Calculated properties

MACE-MPA-0 (machine-learned potential) gives Nb2CN (P-6m2) (2 + 2 superlattice) a mean atomic volume of 11.3 A^3/atom. When WSe2 (P63/mmc) is measured, the volume is 20.15 Å³/atom (diffraction). rev-vdW-DF2 gives 2H-WSe2 (P6_3/mmc) a mean atomic volume of 21.0 A^3/atom. r2SCAN meta-GGA gives A15 Mo3Al a mean atomic volume of 15.2 A^3/atom. vdW-DF-cx gives Hf2Zr2CN3 (Cm) (4 + 4 superlattice) a mean atomic volume of 12.0 A^3/atom. DFT (PBEsol) predicts that HfVAl2Sb2 (F222) has a mean atomic volume of 18.4 A^3/atom. DFT (PBE) predicts that CeCuZnP2 (P3m1) has a mean atomic volume of 18.7 A^3/atom. DFT (PBE) gives SnGeSi4 (I-4m2) ((1,1) superlattice) a mean atomic volume of 23.3 A^3/atom. PET-OMat-S (machine-learned potential) predicts that LiTaS3 (R3c) has a mean atomic volume of 19.5 A^3/atom. When BaTiO3 (Pm-3m) is measured, the volume is 12.89 Å³/atom (diffraction). DFT-LDA gives cubic BaTiO3 a mean atomic volume of 12.4 A^3/atom. DFT (PBE) predicts that PdPtGeSi (Pm) (1 + 1 superlattice) has a mean atomic volume of 16.0 A^3/atom. DFT (PBE) gives AuSn2Sb2 (Aea2) (1 + 1 superlattice) a mean atomic volume of 26.8 A^3/atom. In experiments on GaPO4 (C2221), the volume is 13.89 Å³/atom (diffraction). MACE-MPA-0 (machine-learned potential) predicts that α-cristobalite GaPO4 has a mean atomic volume of 15.5 A^3/atom. DFT (PBE) gives Sc2In2AlGaN6 (Cm) ((1,1) superlattice) a mean atomic volume of 13.8 A^3/atom. PET-OMat-S (machine-learned potential) predicts that TcNi (P4/mmm) ((3,3) superlattice) has a mean atomic volume of 12.7 A^3/atom. DFT (PBEsol) predicts that Ta2MoWCN (P2/m) (2 + 2 superlattice) has a mean atomic volume of 12.8 A^3/atom. DFT (PBE) gives ordered Si0.5Ge0.5C3 (P-4m2) ((1,1) superlattice) a mean atomic volume of 8.4 A^3/atom.